- β-Ga2Se3 (space group Cc), -2% uniaxial strain along [001]: DFT-PBEsol calculated energy band gap 1.0 eV [expt.: unstrained Ga2Se3 (Cc): band gap = 2.28 eV (optical absorption edge)]
- Ag1 Cu1 Mg1 S4 Si1 (space group I-4): DFT-HSE06 calculated energy band gap 2.8 eV
- Ir1 K1 Se2 (space group P-3m1): mBJ calculated energy band gap 1.7 eV
- Mg1 O6 Sn2 Sr1 (space group R3): DFT-HSE06 calculated energy band gap 4.1 eV
- Ba2 Bi2 O5 (space group Ima2), (001)-plane biaxial strain: -4.5%: DFT-HSE06 calculated energy band gap 2.2 eV
- In1 K1 S2 (space group Pna21), +2% biaxial strain in (100), no Poisson relaxation: DFT-HSE06 calculated energy band gap 3.0 eV
- Ga6 Pt1 Sr1 (space group P4/mmm): HSEsol calculated energy band gap 0.0 eV
- ordered Sn0.5Ge0.5Se0.125S0.125Te0.75 (space group Pm), (001)-plane biaxial strain: +2%: DFT-HSE06 calculated energy band gap 0.5 eV